First-principles data

In experiments on PtSi (Pnma), the work function is 5.4 eV (approximate mid-value of reported values). At the rev-vdW-DF2 level, the (0 0 1) surface of MnP-type platinum monosilicide (5.9 Å film) shows a workfunction of 4.90 eV.
According to DFT-PBE, the (11-20) surface of Y3C2I (space group P-3m1) (5.6 Å film) has a workfunction of 3.00 eV.
According to DFT (LDA), the (100) surface of WTiO4 (space group I-4m2) (3.9 Å film) has a workfunction of 4.53 eV.
According to SCAN, the (1 1 0) surface of inverse Heusler Mn2CoAl (space group F-43m) (4.0 Å film) has a workfunction of 4.33 eV.
As measured, C (graphene, P63/mmc) has a work function of 4.31 eV (monolayer, film, 300 K, scanning Kelvin probe microscopy with gold-calibrated tip). According to DFT-PBEsol, a two-dimensional structure of graphite (carbon) (space group P63/mmc) (3 layers) (remark: doubtful) has a workfunction of 4.37 eV.
Measurements on the (111) surface of Pd (Fm-3m) find a work function of 5.55 eV ((111) face). According to DFT-PBE, the (1 1 1) surface of face-centered cubic palladium (9.1 Å film) has a workfunction of 5.28 eV.
At the DFT (r2SCAN) level, a film, in (11-20) orientation, of BeZrB (about 8 Å thick (on the ordered crystal's own axes)) shows a workfunction of 3.78 eV.
According to DFT-PBE, a (0001) film of Al (about 7 Å thick) has a workfunction of 4.08 eV.